Simulation summary

## ZnVTi2 [Cmmm]
SG4 results
mean atomic volume: 14.9 Å3/atom

## Ag2CdSnSe2S2 [Pm]
PET-OMAD-S (machine-learned potential) results
mean atomic volume: 25.6 Å3/atom

## B2NP [I-42d], ε_biax = -3.6% in the (001) plane
GFN1-xTB (tight binding) results
mean atomic volume: 8.2 Å3/atom

## 8H-SiC, P = 6 GPa
r²SCAN results
mean atomic volume: 10.1 Å3/atom
observed: SiC (8-layer polytype, P63mc) at ambient pressure: volume 10.34 Å³/atom (diffraction)

## Sn2YLa [P4/mmm]
PBEsol results
mean atomic volume: 27.5 Å3/atom

## Sn2Zn2LaBa [P-3m1]
LDA results
mean atomic volume: 26.9 Å3/atom

## KNaBa2Br6 [R3], -1.5% biaxial strain in the (0001) plane
PBEsol results
mean atomic volume: 38.0 Å3/atom

## BaSr5O2S4 [Cm]
PBEsol results
mean atomic volume: 23.8 Å3/atom

## Ga2SrS2Se2 [Cccm]
HSE06 results
mean atomic volume: 25.7 Å3/atom

## Ga4AsSb3 [Amm2]
r²SCAN results
mean atomic volume: 27.3 Å3/atom

## MoWTaZr [Pm]
EAM (force field) results
mean atomic volume: 17.7 Å3/atom

## Ta2AlLaO8 [P2/m]
r²SCAN results
mean atomic volume: 12.3 Å3/atom

## AlGa4ScN6 [P3m1]
PBEsol results
mean atomic volume: 11.7 Å3/atom

## zinc-blende CdTe [F-43m], at 4 GPa
r²SCAN results
mean atomic volume: 32.5 Å3/atom
observed: CdTe (F-43m) at ambient pressure: volume 34.01 Å³/atom (diffraction)

## Hg2Zn2SSeTe2 [Fmm2]
HSE06 results
mean atomic volume: 28.1 Å3/atom

## LaRuCoB2 [I-4m2]
PBEsol results
mean atomic volume: 14.2 Å3/atom